Computed values

When chalcopyrite ZnGeAs2 (I-42d) (+3.6% biaxial strain in the (110) plane) is calculated with PET-OMat-S (machine-learned potential) (remark: without LO-TO splitting), the highest phonon wavenumber at q = 0 (without LO–TO splitting) is 248 cm-1. As measured, unstrained ZnGeAs2 (I-42d) has a highest zone-centre phonon of 276 cm⁻¹ (room-temperature micro-Raman).
When orthorhombic silver aluminate (ε_[001] = +4.5%, uniaxial) is calculated with HSE06 hybrid DFT, the calculated bandgap is 2.4 eV. Measurements on unstrained AgAlO2 (Pna21) find a band gap of 2.83 eV.
We ran LAK on Hf3Si2 (P4/mbm) and found that its calculated bandgap is 0.0 eV.
We ran TM on ordered Cs0.5K0.5LiTe (P-3m1) and found that its formation enthalpy is -1.1 eV atom⁻¹.
We ran HSEsol on Ga2Se2Te (I41md) (-1% uniaxial strain along [001]) and found that its calculated direct band gap is 2.671 eV, its ΔE vs. the undeformed cell is 0.418 meV/atom and its applied uniaxial stress (σ > 0 for tension) is -0.423 GPa.
When silicon carbide (Imm2) (-1.5% (001) biaxial strain) is calculated with r2SCAN meta-GGA (remark: without LO-TO splitting), the highest phonon wavenumber at q = 0 (without LO–TO splitting) is 924 cm-1. When unstrained SiC (3C (zinc blende), F-43m) is measured, the highest zone-centre phonon is 797.5 cm⁻¹ (292 K, FTIR reflectance).
When PdBaPO6 (P312) is calculated with DFT (PBEsol), the mean atomic volume is 13 A^3/atom.
When In3Bi2 (C2/m) is calculated with r2SCAN+SOC, the average DOS within approximately ±0.4 eV of the Fermi level is 0.443 states/eV per atom.
When AlCuBe2S4 (I-42m) is calculated with PET-MAD-S 1.6 (machine-learned potential), the mean atomic volume is 16 A^3/atom.
When SnSc (Cmcm) is calculated with HISS, the average DOS within approximately ±0.2 eV of the Fermi level is 0.417 states/eV per atom and the mean magnitude of the group velocity on the Fermi surface is 5.823 10⁵ m/s.
We ran PET-OMAD-S (machine-learned potential) on molybdenum monocarbide (Cmcm) and found that its lowest Γ-point phonon frequency excluding acoustic modes (imaginary reported as negative) is 109.8 cm-1.
When Al5In2N4As3 (R3m) is calculated with DFT (PBEsol), the formation enthalpy is -0.6 eV atom⁻¹.